First-principles data

| compound | symmetry | system | theory | remark | result | lab value |
|---|---|---|---|---|---|---|
| Rh4Pt | I4/m | - | DFT (r2SCAN) | - | E_f -0.02 eV per atom | - |
| LaRhGeO | P4/nmm | (100) surface, 4.1 Å thick film | DFT (PBEsol) | doubtful: the k-points may have missed a band edge, or a crossing of bands | conduction band minimum below the vacuum level 4.25 eV | - |
| Ti2Pt3Zn2 | R-3m | (0001) surface, 19.9 Å thick film | DFT-LDA | - | vacuum work function 4.73 eV | - |
| Sr3Cu2In4 | C2/m | (110) surface, 12.9 Å thick film | PET-MAD-S 1.6 (machine-learned potential) | doubtful: the cells may differ in a second way, such as a distortion that only some of them made, so their differences needn't come from the stated change | surface energy σ 0.76 J/m² | - |
| RuPdGaAl | Pmmm | Cd dopant on a Ga site (CdGa), 1-in-8 replacement | r2SCAN+SOC | - | average DOS within approximately ±0.4 eV of the Fermi level 0.256 states/eV per atom | - |
| SrZnOTe | P6_3mc | (11-20) surface, 8.3 Å thick film | hybrid DFT (HSE06) | - | surface energy σ 0.42 J/m² | - |
| Au4Cu5Zn | C2/m | - | BEEF-vdW | - | theoretical Eg 0.00 eV | - |
| K2SO3 | P-3m1 | - | DFT (PBEsol) | - | unit cell dimension a 5.936 Å; c 6.959 Å | a = 5.915, c = 6.968 Å (cell quoted from ICSD 60762) |